- AlCl3 (space group C2/m): PBE0 calculated energy band gap 7.32 eV
- Co7Ge2Si2 (space group P3m1, trigonal): AM05 (remark: doubtful: it includes the strain energy of another functional's geometry) enthalpy of formation -0.29 eV atom⁻¹
- Mo2IrCo (space group P3m1), +1% biaxial strain in the (0001) plane: DFT (PBEsol) magnetic moment per atom 0.16 μ_B/atom
- EuCo2Al9 (space group P6/mmm), at 15 GPa: DFT (PBE) magnetic moment per atom 0.58 μ_B/atom
- NiFeBa4O8 (space group Pc, monoclinic), (001) in-plane biaxial strain of +0.75%: HSEsol largest local magnetic moment (spin contribution) 2.955 μ_B
- Pb2SbVO6 (space group Amm2, orthorhombic), under uniaxial strain of +1% in the [010] direction: DFT (PBEsol) a-axis lattice constant 8.041 Å, b lattice parameter 5.683 Å, lattice parameter c 5.671 Å, mass density 8.756 g/cm^3, ⟨dNN⟩ 2.062 Å, minimum first-shell coordination distance d_min of O 1.928 Å
- Ti2HfBa3O9 (space group Pmm2, orthorhombic): SevenNet-0 (machine-learned potential) enthalpy of formation -3.23 eV atom⁻¹
- PtTe2 (space group P-3m1, trigonal), under 1.5 GPa: PBE+D3(BJ) density of states N(E) averaged over approximately EF ± 0.2 eV 0.416 states/eV per atom, direction-averaged Drude plasma frequency 5.170 eV, basal-plane Drude plasma energy ħω_p 5.429 eV, intraband plasma frequency ωp (E ∥ c) 4.606 eV, direction-averaged ρλ 14.85 10⁻¹⁶ Ω m², basal-plane ρλ 13.79 10⁻¹⁶ Ω m²; vs measured: PtTe2 (P-3m1): plasma energy = 3.43 eV (in the basal plane, at 10 K, from infrared reflectivity, on a single crystal); PtTe2 (P-3m1) at ambient pressure: plasma energy = 3.43 eV (in the basal plane, 10 K, Drude-Lorentz fit to infrared conductivity)
- FeCo3P4O16 (space group Pm): r2SCAN meta-GGA largest local magnetic moment (spin contribution) 4.160 μ_B
- Al2GaSb2As (space group P3m1, trigonal): DFT (PBE) (remark: doubtful: the gap is so narrow that the bands may be crossed or inverted) calculated energy band gap 0.06 eV
- HfZrTi2N2 (space group P21), -3.6% biaxial strain in the (010) plane, other dimensions held: DFT (PBE) ⟨dNN⟩ 2.093 Å, minimum first-shell coordination distance d_min of Hf 2.181 Å, first-shell Hf bond distance (max.) 2.187 Å
- NiHfSi2 (space group Pmma, orthorhombic), under 6 GPa: PET-MAD-S 1.6 (machine-learned potential) cell volume per atom 14.1 Å^3/atom
- Hf3Mo2N5 (space group R-3m): PET-OMat-S (machine-learned potential) cell volume per atom 11.1 Å^3/atom
- As2Se3, 2D form, uniaxial strain of +2.4% parallel to the shortest primitive vector, no Poisson relaxation: HSE06+D3(BJ) ionization potential 5.55 eV
- AlIn2NSb2 (space group Imm2, orthorhombic): DFT (PBEsol) mass density 5.824 g/cm^3, ⟨dNN⟩ 2.412 Å, a-axis lattice constant 3.262 Å, b lattice parameter 4.513 Å, lattice parameter c 19.92 Å, mean N-site bond distance (CN = 4) 2.107 Å
- ordered BiSbSe1.5S0.5Te (space group Pm, monoclinic): PET-OMAD-S+D3(BJ) (machine-learned potential) cell volume per atom 26.8 Å^3/atom
- AlPtCo2 (space group Pmmm, orthorhombic): DFT (PBEsol) cell volume per atom 12.2 Å^3/atom
- GaAs: bond-order (force field) cell volume per atom 22.7 Å^3/atom; vs measured: volume = 22.59 Å³/atom (diffraction)
- HfWO4 (space group Cmmm, orthorhombic), under 8 GPa: PW91 cell volume per atom 11.8 Å^3/atom
- AlScLu2O6 (space group I4/m, tetragonal): CHGNet 0.3.0 (machine-learned potential) cell volume per atom 11.1 Å^3/atom
- ordered Sc0.8Al0.1In0.1N (space group P2/m, monoclinic), (001) in-plane biaxial strain of +4.5%: DFT-LDA first-shell In bond distance (max.) 2.307 Å, strain along the (001) plane normal -2.216 %
- In6Fe6Eu (space group Immm, orthorhombic): PBE+U cell volume per atom 17.8 Å^3/atom
- CuSbSe2 (space group P3m1, trigonal): PET-OMAD-S (machine-learned potential) enthalpy of formation 0.01 eV atom⁻¹; vs measured: CuSbSe2 (Pnma): formation enthalpy = -98.4 kJ/mol (at 298 K, by electromotive force measurements)
- CoRu2Mn (space group P3m1, trigonal): PET-OMat-S (machine-learned potential) cell volume per atom 12.3 Å^3/atom
- ordered Hf0.5Ti0.5O2 (space group Cm, monoclinic), under uniaxial strain of -1% in the [010] direction: DFT (PBE) E_strain 0.815 meV atom⁻¹, uniaxial stress (tension positive) -1.841 GPa
- ordered Si1.5Ge1.5N4 (space group C2, monoclinic): r2SCAN meta-GGA cell volume per atom 10.4 Å^3/atom
- PbZnTe2 (space group R-3m), on the lattice of CdZnTe2: r2SCAN meta-GGA density of states N(E) averaged over approximately EF ± 0.2 eV 0.143 states/eV per atom
- MnV3 (space group Cmmm, orthorhombic), under uniaxial strain of -1.2% in the [001] direction: DFT (PBE) density of states N(E) averaged over approximately EF ± 0.2 eV 0.959 states/eV per atom, E_strain 1.224 meV atom⁻¹, uniaxial stress (tension positive) -2.438 GPa
- ordered In0.75Ga0.25P0.25As0.75 (space group Pm, monoclinic), (100) in-plane biaxial strain of +1.2%: DFT (PBEsol) E_strain 1.849 meV atom⁻¹, half-trace of the in-plane stress tensor (compression negative) 0.940 GPa
- ordered LiTa0.5Nb0.5O3 (space group P4/m, tetragonal), under 20 GPa: DFT (PBE) a-axis lattice constant 5.204 Å, lattice parameter c 3.843 Å, mass density 6.122 g/cm^3, ⟨dNN⟩ 2.000 Å, minimum first-shell coordination distance d_min of Ta 1.922 Å, first-shell Ta bond distance (max.) 1.950 Å
- NiAg (space group R-3m), at 1.5 GPa: r2SCAN meta-GGA magnetic moment per atom 0.20 μ_B/atom
- AlZnScO4 (space group R3m, rhombohedral), (0001) in-plane biaxial strain of +0.75%: DFT-LDA strain along the (0001) plane normal -0.652 %